DFT-r2SCAN predicts that the (310) surface plane of HgCu2Tm2 (P4/mbm) has a specific surface energy of 1.3 J/m2.
r2SCAN+rVV10 gives TiRa4As4 (P-43n) a net spin moment of 0.0 μB/atom.
r2SCAN+rVV10 predicts that SnCuAgTe3 (P2_1/m) has a V/N of 26 Å³/atom.
r2SCAN+U predicts that Cu2BaO2 (I4_1/amd) has an enthalpy of formation of -1.6 eV per atom.
r2SCAN+D4 predicts that TiGe16Si15S48 (P1) has an enthalpy of formation of -0.6 eV per atom.
DFT-r2SCAN predicts that Tl3Mo15Se19 (P21/m) has a net spin moment of 0.0 μB/atom.
the study of adsorption in BEEF-vdW (on RPBE's structures) gives the (130) surface plane of Nb3CP (Cmcm) a σ_BEEF-vdW(ΔE_ads(H)) of 0.07 eV.
r2SCAN+rVV10 predicts that Ir5La7 (C2/m) has a bulk modulus of 73 GPa.
r2SCAN+rVV10 predicts that the (-111) surface plane of Sb7PF40 (P-1) has a specific surface energy of 0.1 J/m2.
DFT-r2SCAN predicts that GaKTe2 (I-42d) has a V/N of 36 Å³/atom.
DFT-HSE06 predicts that ZnMnFe4O8 (F-43m) has a computed smallest valence-to-conduction band separation at the same k-point of 1.98 eV, a mass per unit volume of 5.15 g cm⁻³ and an energy above the lowest-energy combination of other phases of -1 meV per atom. As measured, Mn0.5Zn0.5Fe2O4 (alloy, spinel, Fd-3m) has a density of 5240.5 kg/m³, or 5.2405 g/cm³ (powder, nanostructure, X-ray density, nanocrystalline, nominal composition, secondary Fe2O3 phase present, X-ray diffraction).
r2SCAN+rVV10 predicts that RbLi2PTe4 (I-42m) has a net spin moment of 0.0 μB/atom.
DFT-r2SCAN predicts that the (103) surface plane of In5Pd2Ba (Immm) (remark: on (103), with the saddle 0.18 eV below the gas) has a r2SCAN H2S(g) dissociative chemisorption barrier of 0.00 eV.
GW (G₀W₀@r2SCAN) predicts that Ba2Si5N8 (Pmn2_1) (start: r²SCAN) has a computed band gap of 4.7 eV. Experimentally, it has an optical gap of 4.43 eV (at an unstated temperature, by diffuse reflection, on a powder).
DFT-r2SCAN gives the (100) surface plane of Cu5SiO4 (P2_1/c) a specific surface energy of 0.7 J/m2.
r2SCAN+rVV10 predicts that GdNa3I3Br3 (R3) has a V/N of 34 Å³/atom.
r2SCAN+rVV10 predicts that In2TaTi3C2 (P3m1) has a rigidity modulus of 112 GPa and a modulus of elasticity of 271 GPa.
DFT-r2SCAN gives the (301) surface plane of CuSbSe (Pnma) a specific surface energy of 0.3 J/m2.
r2SCAN+rVV10 gives Sc3Sb2Te (Immm) an elongation of the equilibrium morphology of 1.01, a flatness of the Wulff polyhedron of 1.001, a ⟨γ⟩_Wulff of 0.69 J/m2, a formation energy E_f of 5 nm NPs of -1.066 eV per atom and an equilibrium morphology sphericity of 0.82.
DFT-HSE06 predicts that β-BeLi2SiO4 has a V/N of 9 Å³/atom. As measured, it has a volume of 8.88 Å³/atom (diffraction).
DFT-r2SCAN gives Sn6RhSc2 (Cmmm) a mass per unit volume of 7.29 g cm⁻³, an energy above the lowest-energy combination of other phases of 25 meV per atom, a cohesive energy Ec of 4.11 eV per atom and a D(EF) of 0.48 per eV per atom.
the study of adsorption in HSE06 (starting from r2SCAN's structures) gives the (201) surface of W3Al2GeSi3 (C2) a DFT-HSE06 adsorption energy of atomic oxygen of -1.164 eV.
DFT-r2SCAN gives Zr8CO3 (C2/m) an enthalpy of formation of -1.6 eV per atom.
r2SCAN+rVV10 gives ReSn7Zn8Cu8Ag8Se32 (I-4) a V/N of 24 Å³/atom.